Calculated properties

## cubic AlLiSi (F-43m), (311) slab, a half-occupied layer of Li termination above Al, from the bulk band edges
DFT (r2SCAN) results
electron affinity: 2.95 eV

## orthorhombic rubidium hexafluorouranate(IV) (Cmcm), (021) slab, F termination above Rb and 2 F, from the bulk band edges
hybrid DFT (HSE06) results
electron affinity: 1.84 eV

## tetragonal CuAg2AsS4 (I-4), (110) slab, S termination above AgCu, from the bulk band edges
hybrid DFT (HSE06) results
electron affinity: 5.21 eV

## cotunnite-type lead bromide (Pnma), (100) slab, Br termination above Br and Pb, from the bulk band edges
hybrid DFT (HSE06) results
electron affinity: 3.66 eV

## C5A3 (pentacalcium trialuminate), (100) slab, 2 O termination above CaAl, from the bulk band edges
hybrid DFT (HSE06) results
electron affinity: 0.23 eV

## ZnMo2O4 (Fd-3m), (110) surface, ending in 0.5 O (out of MoO2) over ZnMoO2, from the bulk band edges
r²SCAN+U results
electron affinity: 3.15 eV

## monoclinic NbS2Cl2 (C2/m), (110) slab, Cl termination above S, from the bulk band edges
hybrid DFT (HSE06) results
electron affinity: 4.26 eV

## double perovskite lanthanum zinc titanate, (010) slab, O termination above O and La, from the bulk band edges
hybrid DFT (HSE06) results
electron affinity: 2.18 eV

## trigonal Zn4MgO5 (P3m1), (10-10) slab, Zn5O5 termination above Mg2Zn3O5, from the bulk band edges
hybrid DFT (HSE06) results
electron affinity: 4.24 eV
experimental value: Zn0.8Mg0.2O (P63mc): electron affinity 3.7 eV (film, UPS and UV-vis Tauc gap)

## orthorhombic V2TaRbO8 (Pnma), (100) slab, O termination above 2 O, from the bulk band edges
hybrid DFT (HSE06) results
electron affinity: 4.47 eV

## Lu2ZnO4 (C2/m), (100) surface, ending in O over O and Lu, from the bulk band edges
hybrid DFT (HSE06) results
electron affinity: 2.97 eV

## tetragonal ZnCu2Sr2O2S2 (I4/mmm), (101) slab, ZnO termination above S, from the bulk band edges
hybrid DFT (HSE06) results
electron affinity: 2.76 eV

## rhombohedral Sr6CaZrB6O18 (R-3), (11-20) slab, O termination above a half-occupied layer of Sr and Sr, from the bulk band edges
DFT (r2SCAN) results
electron affinity: -0.44 eV

## rhombohedral GeAs2Se4 (R-3m), (10-17) slab, a half-occupied layer of GeAs2Se2 termination above Se, from the bulk band edges
hybrid DFT (HSE06) results
electron affinity: 4.25 eV

## orthorhombic VBiCaO5 (Pbca), (001) slab, O termination above O, from the bulk band edges
hybrid DFT (HSE06) results
electron affinity: 3.08 eV

## tetragonal CaB2C2 (I4/mcm), (103) slab, BC termination above Ca, from the bulk band edges
hybrid DFT (HSE06) results
electron affinity: 3.02 eV